First-principles data

[r2SCAN+U] scheelite-type TbCrO4: shear modulus = 63 GPa, Young's modulus = 167 GPa
[HSE06] Ca8As5Br in I-4: calculated band gap = 2.10 eV
[HSE06] Sr2PbO4 in Pbam: calculated band gap = 2.63 eV; vs experiment: band gap 1.75 eV (orthorhombic Pbam, powder, 300 K, UV-Vis diffuse reflectance)
[r²SCAN] Mn3PaO6 in P1: volume = 12.2 Å³/atom
[r2SCAN+rVV10] beta-TeI in C2/m: energy of formation = -0.09 eV/atom; vs experiment: TeI (α, P-1): formation enthalpy -7.95 kJ/mol (298.15 K, vapour pressure)
[r2SCAN+DMFT at 600 K with a fixed double counting, paramagnetic] MnGa2 in P-1, double counting: fixed, bands: r2scan, kelvin: 600: paramagnet's gap by DMFT = 0.0 eV, paramagnet's largest lasting local moment along one axis by DMFT = 2.40 μB, largest instantaneous local moment along one axis by DMFT = 2.97 μB
[r²SCAN] NiCoS4 in P21/c: density = 4.63 g/cm³, energy above competing phases = 7 meV/atom, cohesive energy = 3.97 eV/atom, states at Fermi level = 0.16 per eV per atom
[HSE06+D3] ordered CdSe0.2S0.8 in R3m: calculated least direct gap = 1.77 eV, density = 5.08 g/cm³, energy above competing phases = 6 meV/atom